Simulation summary

r2SCAN meta-GGA predicts that Ce$_3$Nd$_4$SmN$_8$ (space group R$\bar{3}$m, rhombohedral) has a volume per atom of 17 Å³/atom.

r2SCAN meta-GGA predicts that Ca8AgN4 (space group I4/m) has a volume per atom of 21 Å³/atom.

r2SCAN meta-GGA gives MgHfZr4 (space group P21/m) a volume per atom of 23 Å³/atom.

r2SCAN meta-GGA predicts that Co$_2$MnS$_4$ (space group Imma, orthorhombic) has a volume per atom of 16 Å³/atom.

r2SCAN meta-GGA predicts that BaCdF$_4$ (space group Cmc2$_1$, orthorhombic) has a volume per atom of 17 Å³/atom.

r2SCAN+rVV10 gives Cs$_2$KBP$_2$ (space group C2/m, monoclinic) a volume per atom of 35 Å³/atom.

r2SCAN+rVV10 gives Ba4As2O (space group I4mm) a volume per atom of 32 Å³/atom.

r2SCAN+rVV10 predicts that Cs$_3$KBi$_2$O$_5$ (space group Cm, monoclinic) has a volume per atom of 26 Å³/atom.

r2SCAN meta-GGA predicts that Sc$_4$Mg$_5$Hf (space group P4/mmm, tetragonal) has a volume per atom of 23 Å³/atom.

r2SCAN meta-GGA predicts that La$_6$RhAg$_5$ (space group Cmmm, orthorhombic) has a volume per atom of 27 Å³/atom.

r2SCAN+rVV10 predicts that Re2O4Cl5 (space group P-1) has a volume per atom of 21 Å³/atom. Measurements on Re2O4Cl5 (P1) find a volume of 22.82 Å³/atom (diffraction).

r2SCAN meta-GGA gives SrCd$_3$(CO$_3$)$_4$ (space group R32, rhombohedral) a volume per atom of 12 Å³/atom.

r2SCAN meta-GGA predicts that FeNi$_3$Zn (space group C2/m, monoclinic) has a volume per atom of 11 Å³/atom.

r2SCAN+U predicts that Cs2PuO2Cl4 (space group C2/m) has a volume per atom of 30 Å³/atom. As measured, it has a volume of 29.50 Å³/atom (141 K, diffraction).

r2SCAN meta-GGA gives Ag$_2$Cu$_2$F$_7$ (space group Fd$\bar{3}$m, cubic) a volume per atom of 13 Å³/atom.

r2SCAN meta-GGA predicts that CuZnAs$_2$O$_7$ (space group P2$_1$/c, monoclinic) has a volume per atom of 12 Å³/atom.